Simulation summary

hexagonal MnNiGa in P63/mmc by r²SCAN -> bulk modulus 138 GPa [lab value: bulk modulus 93.7 GPa (hexagonal, low-pressure, 300 K, synchrotron powder XRD in diamond anvil cell)]
cubic Ti3In in No. 221 by r²SCAN -> energy of formation -0.2 eV per atom
CdZnSiTe4 in I-4 by r²SCAN -> computed band gap 1.6 eV
CaCdBi2 in I4/mmm by r2SCAN+rVV10 -> density 8.22 g/cm³, energy above competing phases 5 meV/atom, cohesive energy 2.67 eV/atom, states at Fermi level 0.21 per eV per atom
orthorhombic LaNi2Al3 in No. 63 by r²SCAN -> energy of formation -0.5 eV per atom
monoclinic PmLuO3 in No. 8, permittivity: PBEsol by an optimally tuned hybrid with PBEsol's permittivity (remark: 4f levels left out) -> computed band gap 5.8 eV
Cu2Be3S4 in P-43m by GGA-PBE -> energy of formation -0.6 eV per atom
tetragonal NbSiS in No. 129 by r2SCAN+rVV10 -> energy of formation -0.8 eV per atom
tetragonal HoOI in No. 129 by HSE06 (remark: 4f levels left out) -> computed least direct gap 4.64 eV
monoclinic CaNH in No. 11 by GGA-PBE -> density 2.64 g/cm³, cohesive energy 3.92 eV/atom
rhombohedral CrCl3 in No. 167 by r2SCAN+rVV10 -> net moment 0.8 μB per atom [lab value: CrCl3 (rhombohedral low-temperature phase, R-3): saturation moment per atom 0.75 μB (in a saturating field, 2 K, magnetization)]
TlCu2NbS4 in P2 by HSE06 -> computed band gap 2.6 eV